CdInSbTe in R3m, no. 160
functional: HSE06
theoretical minimum direct energy gap: 0.81 eV

Ag2O3 in Fdd2, no. 43
functional: HSE06
theoretical minimum direct energy gap: 2.12 eV
theoretical SOC-corrected band gap: 1.91 eV
ρ: 6.90 g/cm³
energy above the convex hull of competing phases: 318 meV atom⁻¹
expt.: density 7.084 g/cm³

CdInAsS in Pmn21, no. 31
functional: HSE06
theoretical minimum direct energy gap: 0.86 eV
theoretical SOC-corrected band gap: 0.84 eV

β-CdP2 in P43212, no. 96
functional: HSE06
theoretical minimum direct energy gap: 2.31 eV
expt.: band gap 2.02 eV (single crystal, 293 K)

KGeP in P63mc, no. 186
functional: HSE06
theoretical minimum direct energy gap: 1.62 eV
theoretical SOC-corrected band gap: 1.35 eV

RbNaPrNbO5 in P4/nmm, no. 129
functional: HSE06
remark: 4f levels left out
theoretical minimum direct energy gap: 4.87 eV

BaTa6O16 in Amm2, no. 38
functional: HSE06
theoretical minimum direct energy gap: 4.45 eV

CaCN2 in R-3m, no. 166
functional: HSE06
theoretical minimum direct energy gap: 5.64 eV